| formula | space group | case | functional | remark | result | experiment |
|---|---|---|---|---|---|---|
| Ni12Fe3Mn | #123 | - | GGA-PBE | - | density of states N(E) averaged over approximately EF ± 0.4 eV 0.773 states/eV per atom; spin polarisation of the electronic states near the Fermi level -42.60 %; largest atomic spin magnetic moment 3.328 Bohr magnetons | - |
| TiSnS2Se2 | C2/m | - | optB88-vdW | - | density of states N(E) averaged over approximately EF ± 0.2 eV 0.291 states/eV per atom | - |
| Tl6SeI5 | #8 | two solute atoms near each other | r²SCAN | doubtful: it includes the strain energy of another functional's geometry | defect–defect interaction energy (negative if attractive) -1.244 eV | - |
| CoFe4(001) surface | #139 | t_film = 14.3 Å | r²SCAN+rVV10 | doubtful: it includes the strain energy of another functional's geometry | surface energy σ 2.97 J/m^2 | - |
| NbTi3O8 | Cmmm | neutral Ti vacancy (site 1 of 2), 24-atom cell | r²SCAN+rVV10 | - | density of states N(E) averaged over approximately EF ± 0.4 eV 0.462 states/eV per atom | - |
| Al2CuMg | #63 | - | PBE+D3(BJ) | doubtful: it includes the strain energy of another functional's geometry | enthalpy of formation -0.14 eV/atom | formation enthalpy -63.3 kJ/mol |
| NiMoP2 | P63/mmc | (11-20) surface, 8.3 Å film | MACE-MPA-0 (machine-learned potential) | - | surface energy σ 1.67 J/m^2 | - |
| NbYO4 | #13 | - | r²SCAN | doubtful: it includes the strain energy of another functional's geometry | enthalpy of formation -3.41 eV/atom | - |